PBEsol+SOC gives a sheet of YI3 (on the lattice of NpI3) an ionization potential of 5.63 eV.
HSE06 gives Ag2InGaS4 in P-3m1 a formation energy of -0.46 eV per atom.
HSE06 gives RbCl in R3m a mean electron effective mass of 0.44 electron masses. As measured, RbCl (rock salt, Fm-3m) has an electron mass of 1.04 m_e (polaron mass).
r2SCAN+rVV10 predicts that Fe4PtPd in F-43m (under uniaxial strain of +2% in the [001] direction) has a volume of 13.0 Å³ per atom.
SevenNet-l3i5+D3(BJ) (machine-learned potential) predicts that TiSn3S8 in P3m1 has a formation energy of -0.73 eV per atom.
HSE06 predicts that Rb4Mg2SnSi in Amm2 has a mean electron effective mass of 0.13 electron masses.
r²SCAN gives Nb2RuIrO8 in Imm2 ((001)-plane biaxial strain: +0.5%) a longest distance from Nb to its first shell of neighbours of 2.065 Å and a strain normal to the (001) plane of -0.542 %.
PBEsol predicts that NiZn7 in Fm-3m has a volume of 13.1 Å³ per atom.
HSE06+D3 gives Hf4ZrS6Se4 in P3m1 (at 1 gigapascals) a lattice constant a of 3.654 Å, a lattice constant c of 29.84 Å, a density of 6.319 g/cm³, a mean distance to the nearest neighbour of 2.565 Å, a shortest distance from Zr to its first shell of neighbours of 2.539 Å and a longest distance from Zr to its first shell of neighbours of 2.669 Å.
r²SCAN gives Rb2Li2ZrSe4 in C222 (remark: without LO-TO splitting) a highest zone-center phonon frequency of 417 cm⁻¹.
optB88-vdW predicts that antifluorite Rb2O (at 1.5 gigapascals) has a volume of 24.8 Å³ per atom. Measurements on Rb2O (Fm-3m) at ambient pressure find a volume of 25.52 Å³/atom (diffraction).
WC gives In4AsSb3 in Amm2 (remark: doubtful: it includes the strain energy of another functional's geometry) an energy relative to the Pmm2 order of 5.686 meV/atom.